First-principles data

DFT (PBEsol) run on alpha-copper(I) gallium oxide, at 10 GPa (remark: doubtful) finished: average lattice thermal conductivity at room temperature = 37.43 W m-1 K-1, lattice contribution to the c-axis thermal conductivity at room temperature = 48.53 W m-1 K-1, directionally averaged lattice thermal conductivity at room temperature without isotope scattering = 38.16 W m-1 K-1
PET-OMat-S (machine-learned potential) run on Ruddlesden-Popper Ba2SnO4 [I4/mmm], +0.8% uniaxial strain along [001] finished: average lattice thermal conductivity at room temperature = 3.778 W m-1 K-1, κ_L (⊥ c, 300 K) = 4.453 W m-1 K-1, lattice contribution to the c-axis thermal conductivity at room temperature = 2.426 W m-1 K-1, directionally averaged lattice thermal conductivity at room temperature without isotope scattering = 3.791 W m-1 K-1
PET-OMAD-S (machine-learned potential) run on griceite (lithium fluoride), at 6 GPa finished: average lattice thermal conductivity at room temperature = 25.18 W m-1 K-1, directionally averaged lattice thermal conductivity at room temperature without isotope scattering = 25.46 W m-1 K-1; vs expt.: LiF (Fm-3m): thermal conductivity = 10.4 W/(m K) (single crystal, 309 K, air grown)
PET-OMAD-S (machine-learned potential) run on ordered Mg0.5Zn0.5O [P3m1], ε_[0001] = +4.5%, uniaxial finished: average lattice thermal conductivity at room temperature = 38.04 W m-1 K-1, κ_L (⊥ c, 300 K) = 41.86 W m-1 K-1, lattice contribution to the c-axis thermal conductivity at room temperature = 30.41 W m-1 K-1, directionally averaged lattice thermal conductivity at room temperature without isotope scattering = 40.92 W m-1 K-1
PET-MAD-S 1.6 (machine-learned potential) run on rhombohedral LaAlO3 [R-3c], at 8 GPa finished: average lattice thermal conductivity at room temperature = 15.09 W m-1 K-1, κ_L (⊥ c, 300 K) = 14.67 W m-1 K-1, lattice contribution to the c-axis thermal conductivity at room temperature = 15.91 W m-1 K-1, directionally averaged lattice thermal conductivity at room temperature without isotope scattering = 15.11 W m-1 K-1; vs expt.: LaAlO3 (R-3c) at ambient pressure: thermal conductivity = 9 W/(m K) (295 K)
PET-OMat-S+D3(BJ) (machine-learned potential) run on hexagonal lanthanum oxysulphide [P-3m1], at 2 GPa finished: average lattice thermal conductivity at room temperature = 12.96 W m-1 K-1, κ_L (⊥ c, 300 K) = 14.24 W m-1 K-1, lattice contribution to the c-axis thermal conductivity at room temperature = 10.40 W m-1 K-1, directionally averaged lattice thermal conductivity at room temperature without isotope scattering = 12.98 W m-1 K-1; vs expt.: La2O2S (hexagonal, P-3m1) at ambient pressure: thermal conductivity = 0.05 W/(cm K) (single crystal)
PET-OMAD-S (machine-learned potential) run on B3 beryllium selenide finished: average lattice thermal conductivity at room temperature = 110.0 W m-1 K-1, directionally averaged lattice thermal conductivity at room temperature without isotope scattering = 241.0 W m-1 K-1
PET-MAD-S 1.6 (machine-learned potential) run on ordered Ga0.75Al0.25N [P3m1] finished: average lattice thermal conductivity at room temperature = 143.8 W m-1 K-1, κ_L (⊥ c, 300 K) = 162.7 W m-1 K-1, lattice contribution to the c-axis thermal conductivity at room temperature = 106.0 W m-1 K-1, directionally averaged lattice thermal conductivity at room temperature without isotope scattering = 159.2 W m-1 K-1
PET-OMAD-S (machine-learned potential) run on Ge2Si [I4_1/amd], +1% (001) biaxial strain finished: average lattice thermal conductivity at room temperature = 46.19 W m-1 K-1, κ_L (⊥ c, 300 K) = 52.61 W m-1 K-1, lattice contribution to the c-axis thermal conductivity at room temperature = 33.34 W m-1 K-1, directionally averaged lattice thermal conductivity at room temperature without isotope scattering = 54.51 W m-1 K-1
PET-OMAD-S (machine-learned potential) run on YTlS2 [R-3m] finished: average lattice thermal conductivity at room temperature = 1.688 W m-1 K-1, κ_L (⊥ c, 300 K) = 1.990 W m-1 K-1, lattice contribution to the c-axis thermal conductivity at room temperature = 1.085 W m-1 K-1, directionally averaged lattice thermal conductivity at room temperature without isotope scattering = 1.694 W m-1 K-1
PET-OMat-S (machine-learned potential) run on calcite-type gallium orthoborate finished: average lattice thermal conductivity at room temperature = 12.40 W m-1 K-1, κ_L (⊥ c, 300 K) = 11.80 W m-1 K-1, lattice contribution to the c-axis thermal conductivity at room temperature = 13.61 W m-1 K-1, directionally averaged lattice thermal conductivity at room temperature without isotope scattering = 12.63 W m-1 K-1
PET-MAD-S 1.6 (machine-learned potential) run on SrMg2N2 [P-3m1], ε_[11-20] = -1.6%, uniaxial finished: average lattice thermal conductivity at room temperature = 10.48 W m-1 K-1, κ_L (⊥ c, 300 K) = 11.66 W m-1 K-1, lattice contribution to the c-axis thermal conductivity at room temperature = 8.138 W m-1 K-1, directionally averaged lattice thermal conductivity at room temperature without isotope scattering = 10.64 W m-1 K-1
PET-OMAD-S (machine-learned potential) run on Ga2AlN3 [P3m1], +1% (0001) biaxial strain finished: average lattice thermal conductivity at room temperature = 109.8 W m-1 K-1, κ_L (⊥ c, 300 K) = 122.4 W m-1 K-1, lattice contribution to the c-axis thermal conductivity at room temperature = 84.70 W m-1 K-1, directionally averaged lattice thermal conductivity at room temperature without isotope scattering = 119.9 W m-1 K-1
DFT (PBEsol) run on zinc blende aluminium arsenide, at 2 GPa finished: average lattice thermal conductivity at room temperature = 75.12 W m-1 K-1, directionally averaged lattice thermal conductivity at room temperature without isotope scattering = 75.12 W m-1 K-1; vs expt.: AlAs (zincblende, F-43m) at ambient pressure: thermal conductivity = 0.91 W/(cm K), or 91 W/(m K) (300 K)
PET-OMAD-S (machine-learned potential) run on half-Heusler hafnium nickel stannide finished: average lattice thermal conductivity at room temperature = 14.60 W m-1 K-1, directionally averaged lattice thermal conductivity at room temperature without isotope scattering = 14.94 W m-1 K-1; vs expt.: thermal conductivity = 6.7 W/(m K) (300 K)
PET-OMAD-S (machine-learned potential) run on BeZnSe2 [R3m] finished: average lattice thermal conductivity at room temperature = 22.61 W m-1 K-1, κ_L (⊥ c, 300 K) = 24.51 W m-1 K-1, lattice contribution to the c-axis thermal conductivity at room temperature = 18.81 W m-1 K-1, directionally averaged lattice thermal conductivity at room temperature without isotope scattering = 25.05 W m-1 K-1